| crystal | space group | theory | result | observed |
|---|---|---|---|---|
| K2SeF6 | P-3m1 | r2SCAN with independent particles and HSE06's gap | ε∞ (IPA) 2.67; Abbe coefficient 32.9; polarization anisotropy of the absorption onset 0.02 eV; linear absorption coefficient at a wavelength of 589 nm 0.00 per μm | - |
| RaAc2Te3S3 | Pmmn | rev-vdW-DF2 | cell volume per atom 30.2 Å3/atom | - |
| ReAlGe | P4/nmm | r2SCAN+rVV10 | cell volume per atom 14.2 Å3/atom | - |
| KCuP2Se5 | P2_1/c | r2SCAN+rVV10 | max(⟨me*⟩, ⟨mh*⟩) 2.69 m₀ | - |
| magnesium orthotellurate | R-3 | HSE06 | theoretical Eg 5.22 eV | - |
| lanthanum gallium oxide | Imma | r2SCAN | electronic dielectric constant 4.65; frequency of the lowest Γ-point optical mode 56 1/cm; ω_max(Γ) with LO–TO splitting 718 1/cm; mean infrared-active phonon frequency 182 1/cm | - |
| BaHS(BH4) | Cm | r2SCAN+rVV10 | cell volume per atom 13.4 Å3/atom | - |
| Mg2Cu | Pnma | r2SCAN+rVV10 | cell volume per atom 17.3 Å3/atom | Mg2Cu (Fddd): volume 18.22 Å³/atom (diffraction) |